DFT results

CrCu5 [Cm] by BEEF-vdW → density of states within about 0.4 eV of the Fermi energy 0.416 states/eV per atom, largest atomic spin magnetic moment 2.930 Bohr magnetons
HfPt₃Se₆Te₂ [P3m1] by LDA → density of states within about 0.4 eV of the Fermi energy 0.310 states/eV per atom
RbMgAs [P4/nmm] by GGA-PBEsol → θ_D^el 237.7 K
Y₄SiGeSe₂ [Cmmm] by PET-OMat-S (machine-learned potential) (remark: without LO-TO splitting) → highest optical phonon frequency at Γ 267 cm⁻¹
Ba₂AlGaSn₂H₂ [P3m1] by r²SCAN → V/N 24.4 Å3/atom
fcc Sb [Fm-3m] by GGA-PBEsol → density 7.715 g/cm^3, mean nearest-neighbour distance 3.334 Å, unit cell dimension a 4.715 Å, avg. NN distance at the Sb site (12 neighbors) 3.334 Å; vs experiment: a = 4.61 Å (diffraction); Sb (trigonal, R-3m): density 6.691 g/cm³ (single crystal, 298 K)
V2WMn2 [R-3m] by PET-OMat-S (machine-learned potential) → V/N 12.9 Å3/atom
CBrN [Imm2] by HSE03 → electron band mass 0.75 m_e